Calculated properties

Within r²SCAN, PbAlO(BO3) (Pnma) is found to have a volume of 12 Å³ per atom. Measurements on it find a volume of 11.33 Å³/atom (diffraction). C15 HfV2 (Fd-3m) was studied in r2SCAN+D3, where its lattice constant a equals 7.316 Å. In experiments on it, a = 7.382 Å (polycrystal, 295 K, powder X-ray diffraction). rhombohedral LaAlO3 (R-3c) was studied in vdW-DF-cx, where its formation energy equals -3.5 eV per atom. Measurements on LaAlO3 (R-3c) find a formation enthalpy of -1801.6 kJ/mol (perovskite, 298 K). orthorhombic BeSiN2 (Pna21) was studied in HSE06+D3, where its calculated band gap equals 6.5 eV. Within r2SCAN+rVV10, corrected for spin-orbit coupling, 1T-NiTe2 (P-3m1) is found to have a formation energy of -0.2 eV per atom. Experiment gives it a formation enthalpy of -21 kcal/mol (298 K). K2Ca(CO3)2 (R-3m) was studied in PBE+D3, where its formation energy equals -2.1 eV per atom. Within LAK, AuCl3 (P21/c) is found to have a lattice constant a of 6.491 Å, a lattice constant b of 11.024 Å, a lattice constant c of 6.635 Å and a cell angle β of 114.82 degrees. When AuCl3 (P21/c) is measured, a = 6.57, b = 11.04, c = 6.44 Å (X-ray cell quoted from Acta Cryst. 11, on the paper's own axes). wurtzite CdS (P63mc) was studied in r2SCAN+D4, where its isotropic shear modulus equals 16.4 GPa, its isotropic Young's modulus equals 45.3 GPa, its isotropic Poisson's ratio equals 0.379, its elastic constant C11 equals 85.5 GPa, its elastic constant C12 equals 54.2 GPa and its elastic constant C13 equals 46.7 GPa. Measurements on it find a shear modulus of 15 GPa (hexagonal, polycrystal, 293 K), a Young's modulus of 42 GPa (hexagonal, polycrystal, 293 K), a Poisson's ratio of 0.364 (isotropic average of measured elastic constants), a C11 of 86.5 GPa, a C12 of 52.08 GPa (hexagonal, single crystal, 298 K) and a C13 of 46.2 GPa (single crystal, 298 K). Within BLYP, Fe2BP3O12 (P63/m) is found to have a lattice constant a of 8.246 Å and a lattice constant c of 7.600 Å. As measured, it has a = 8.031, c = 7.409 Å (hexagonal). Within vdW-DF3-opt2, double perovskite La2MgTiO6 is found to have a formation energy of -3.5 eV per atom. Within r²SCAN, antigorite (Mg48Si34O85(OH)62) is found to have a lattice constant a of 7.270 Å, a lattice constant b of 9.238 Å, a lattice constant c of 43.406 Å and a cell angle β of 91.30 degrees. Within rev-vdW-DF2, tetragonal BaTiO3 is found to have a volume of 13 Å³ per atom. In the lab, it shows a volume of 12.85 Å³/atom (diffraction). orthorhombic Al2W3O12 was studied in PBE0, where its lattice constant a equals 12.703 Å, its lattice constant b equals 9.088 Å and its lattice constant c equals 9.170 Å. Cs2HgSe2 (Pbam) was studied in DFT-LDA, where its volume equals 37 Å³ per atom. In the lab, it shows a volume of 39.83 Å³/atom (100 K, diffraction). tenorite (CuO) was studied in r2SCAN+U (remark: with HSE06's ε∞), where its highest phonon at Γ with LO-TO splitting equals 667 cm⁻¹. Within AM05, C-type Lu2O3 is found to have a bulk modulus of 154 GPa. When it is measured, the bulk modulus is 144 GPa (powder, equation of state).